DFT results

We ran PBE on orthorhombic IrSnO4 (Cmmm, orthorhombic) and found that its V/N is 12 Å³/atom.

We ran r2SCAN on Cu2ScAlO4 (C2/m) and found that its V/N is 11 Å³/atom.

When monoclinic Sc2YN3 (C2/m, monoclinic) is calculated with PBEsol, the V/N is 12 Å³/atom.

We ran PBE+U on monoclinic KFeTi3O8 (Cm, monoclinic) and found that its V/N is 12 Å³/atom.

When TaW (Cmmm) (-1.5% uniaxial strain along [010]) is calculated with r2SCAN, the V/N is 17 Å³/atom.

We ran r2SCAN on rhombohedral LiAc4HgGe2 (R-3m, rhombohedral) and found that its V/N is 31 Å³/atom.

In experiments on PbTe (Fm-3m), the volume is 33.60 Å³/atom (diffraction). We ran GFN1-xTB (tight binding) on rocksalt lead telluride and found that its V/N is 30 Å³/atom.

When monoclinic SnCdO2 (P21/m, monoclinic) is calculated with PBE+D3(BJ), the V/N is 17 Å³/atom.

When orthorhombic metatelluric acid (H2TeO4) (P212121, orthorhombic) ((001) biaxial strain, ε = -0.75%) is calculated with MACE-MPA-0+D3(BJ) (machine-learned potential), the V/N is 12 Å³/atom.

As measured, unstrained SiO2 (P6222) has a volume of 13.23 Å³/atom (diffraction). When hexagonal silica (SiO2) (P6222, hexagonal) ((0001) biaxial strain, ε = +1.2%) is calculated with PBEsol, the V/N is 14 Å³/atom.